DFT results

* hexagonal ordered Hg0.5Zn0.5S [P63mc], (10-10) surface plane, slab thickness = 6.8 Å: DFT-HSE06 electron affinity 4.2 eV
* tetragonal SrZnNF [P4/nmm], (1 0 0) surface plane, slab thickness = 7.3 Å: DFT-PBE electron affinity 3.5 eV
* Al2SeS [Pmn21], (100) surface, 7.5 Å film: PBE0@PBE electron affinity 3.8 eV
* antifluorite sodium selenide, (1 1 0) surface plane, slab thickness = 4.8 Å: DFT (LDA) electron affinity 2.6 eV
* rhombohedral MoAsF [R3m], sheet, 2 monolayers: PBE+D3(BJ) (remark: doubtful) electron affinity 5.1 eV
* Y2Si2O7 (yttrium pyrosilicate), (110) film, thickness of about 11 Å, with substitution of the outermost O by S: DFT-PBE electron affinity 2.4 eV
* alpha-cristobalite SiO2 [P41212], (001) surface, 7.0 Å film: DFT-PBEsol electron affinity 4.5 eV; vs measured: SiO2 (phase not stated): electron affinity = 0.9 eV
* Si [Ia-3], (001) surface, 6.7 Å film, hydrogen-capped: rev-vdW-DF2 electron affinity 3.6 eV
* 4H-cadmium(II) iodide [P63mc], sheet, 3 monolayers: HSE06@PBE electron affinity 3.7 eV
* monoclinic CuInSeS [Cc], (0 1 0) surface plane, slab thickness = 4.0 Å: DFT-PBEsol electron affinity 4.0 eV
* zircon-type hafnium orthosilicate, (1 1 0) surface plane, slab thickness = 9.3 Å: DFT-PBEsol electron affinity 3.4 eV
* orthorhombic ScInAlN3 [Imm2], (0 1 0) surface plane, slab thickness = 8.9 Å: WC electron affinity 2.8 eV
* monoclinic ScIn2Cu3O6 [C2/m], (0 1 0) surface plane, slab thickness = 9.8 Å: PW91 electron affinity 3.7 eV
* 2H-WS2 [P63/mmc], sheet, 4 layers: HSE06@PBE electron affinity 3.7 eV; vs measured: WS2 (R3m): electron affinity = 3.62 eV (film, 1 layer, inverse photoemission with UPS)
* monoclinic ordered PbSe0.8Te0.2 [C2/m], (1 1 0) surface plane, slab thickness = 8.2 Å: DFT-r2SCAN electron affinity 3.6 eV
* cubic Cu4OSe [P-43m], (1 1 0) surface plane, slab thickness = 6.6 Å: DFT-HSE06 electron affinity 4.2 eV
* orthorhombic AlTaO4 (aluminium tantalate) [Pbcn], (0 1 0) surface plane, slab thickness = 11.3 Å: DFT-PBE electron affinity 3.6 eV
* trigonal Hf3Se5S [P31m], sheet, 2 monolayers: rSCAN electron affinity 5.1 eV
* SnSiO4 [P-421m], (100) surface, 9.1 Å film: DFT-PBE electron affinity 5.5 eV
* beta-GaSe [P63/mmc], sheet, 1 layer: DFT (LDA) electron affinity 4.2 eV; vs measured: GaSe (phase not stated): electron affinity = 3.35 eV
* beta-NaFeO2-type zinc germanium nitride, (1 0 0) surface plane, slab thickness = 11.0 Å: PBE+D3(BJ) electron affinity 4.5 eV
* RbKCu2O4 [Amm2], (010) surface, 9.4 Å film: DFT-PBEsol electron affinity 3.1 eV
* orthorhombic AlNbO4 (aluminium niobate) [Cmmm], (0 1 0) surface plane, slab thickness = 6.6 Å: optB86b-vdW electron affinity 4.4 eV
* monoclinic InAlO3 [Cc], (0 1 0) surface plane, slab thickness = 9.1 Å: DFT-PBEsol (remark: doubtful: the cells may differ in a second way, such as a distortion that only some of them made, so their differences needn't come from the stated change) electron affinity 4.6 eV